* ZrAuSn$_2$ (P4/mmm): PET-MAD-S 1.6 (machine-learned potential) elastic constant C44 46.49 GPa, Poisson's ratio (Hill average) 0.323
* zinc-blende InSb (F-43m), at 3 GPa: PET-OMAD-S+D3(BJ) (machine-learned potential) volume 31.6 Å³/atom; vs experimental value: InSb (F-43m) at ambient pressure: volume = 33.98 Å³/atom (diffraction)